Simulation summary

Compound, Space group, Case, Theory, Remark, Result, expt.
ScCu2Sn3, P6/mmm, on the lattice of ScCu2Al3, PET-OMat-S (machine-learned potential), without LO-TO splitting, highest phonon wavenumber at q = 0 (without LO–TO splitting) 394 cm⁻¹, -
RbTaF6, Fm-3m, -, DFT (LDA), -, V/N 23.8 Å³/atom, -
CoPt, Pmma, -, rev-vdW-DF2, not the ground state; doubtful: it includes the strain energy of another functional's geometry, formation energy -0.02 eV per atom, CoPt (P4/mmm): formation enthalpy -25 kJ/mol (thermochemical compilation)
ordered Ca3In0.5Ga0.5O, Fm-3m, -, MACE-MPA-0 (machine-learned potential), -, V/N 23.0 Å³/atom, -